Q: What does DFT-PBE give for Pt2Si (space group I4/mmm) (+1.6% biaxial strain in the (110) plane) (remark: without LO-TO splitting)?
A: The highest zone-center phonon is 301 cm-1.

Q: What does DFT (r2SCAN) give for MoSi2-type Al$_{2}$Os (-1.6% equibiaxial strain in (001)) (remark: without LO-TO splitting)?
A: The highest zone-center phonon is 475 cm-1.

Q: What does DFT-PBEsol give for GaAl2P3 (space group P3m1) (remark: without LO-TO splitting)?
A: The highest zone-center phonon is 441 cm-1.

Task: estimate the SevenNet-0 (machine-learned potential) result for monoclinic Al$_{2}$LuScSe$_{6}$ (space group P2$_{1}$/c) (remark: without LO-TO splitting).
Answer: highest zone-center phonon 326 cm-1

Q: What does PET-OMat-S (machine-learned potential) give for β-CdAu (remark: without LO-TO splitting)?
A: The highest zone-center phonon is 109 cm-1.

Task: estimate the DFT (LDA) result for rhombohedral ordered Hg$_{0.5}$Zn$_{0.5}$Se$_{0.5}$Te$_{0.5}$ (space group R3m) (-2% equibiaxial strain in (10$\bar{1}$0)) (remark: without LO-TO splitting).
Answer: highest zone-center phonon 192 cm-1

Q: What does PET-OMat-S (machine-learned potential) give for alpha-germanium telluride (space group R3m) (remark: without LO-TO splitting)?
A: The highest zone-center phonon is 147 cm-1.
In experiments on GeTe (R3m), the highest zone-centre phonon is 122 cm⁻¹ (rhombohedral, A1 mode, Raman).

Task: estimate the DFT-PBEsol result for orthorhombic RuLi$_{3}$C$_{4}$ (space group Immm) (remark: without LO-TO splitting).
Answer: highest zone-center phonon 1701 cm-1

Q: What does PET-OMat-S (machine-learned potential) give for In2PAs (space group P3m1) (-1.5% uniaxial strain along [0001]) (remark: without LO-TO splitting)?
A: The highest zone-center phonon is 292 cm-1.

Task: estimate the SevenNet-0 (machine-learned potential) result for monoclinic BiNa$_{6}$SbO$_{8}$ (space group P2) (remark: without LO-TO splitting).
Answer: highest zone-center phonon 598 cm-1

Q: What does PET-OMat-S (machine-learned potential) give for trigonal PdNa$_{2}$GeO$_{4}$ (space group P$\bar{3}$m1) (remark: without LO-TO splitting)?
A: The highest zone-center phonon is 502 cm-1.

Task: estimate the MACE-MPA-0 (machine-learned potential) result for monoclinic TaHfO$_{4}$ (space group P2$_{1}$/c) (remark: without LO-TO splitting).
Answer: highest zone-center phonon 601 cm-1

Task: estimate the DFT (LDA) result for CuSbSe2 (space group P3m1) (remark: without LO-TO splitting).
Answer: highest zone-center phonon 240 cm-1
In the lab, CuSbSe2 (Pnma) shows a highest zone-centre phonon of 223.1 cm⁻¹ (film, far-infrared FTIR).

Task: estimate the MACE-MPA-0 (machine-learned potential) result for cubic Sc$_{2}$CdO$_{4}$ (space group Fd$\bar{3}$m) (using the CdIn$_{2}$O$_{4}$ cell parameters) (remark: without LO-TO splitting).
Answer: highest zone-center phonon 535 cm-1

Task: estimate the PW91 result for cubic lead selenide (PbSe) (space group Fm$\bar{3}$m) (using the PbS cell parameters) (remark: without LO-TO splitting).
Answer: highest zone-center phonon 70 cm-1
Experiment gives unstrained PbSe (Fm-3m) a zone-centre TO phonon of 44 cm⁻¹ (300 K).

Q: What does DFT-PBE give for orthorhombic ordered Mg$_{0.5}$Zn$_{0.5}$Se (space group Pmc2$_{1}$) (remark: without LO-TO splitting)?
A: The highest zone-center phonon is 281 cm-1.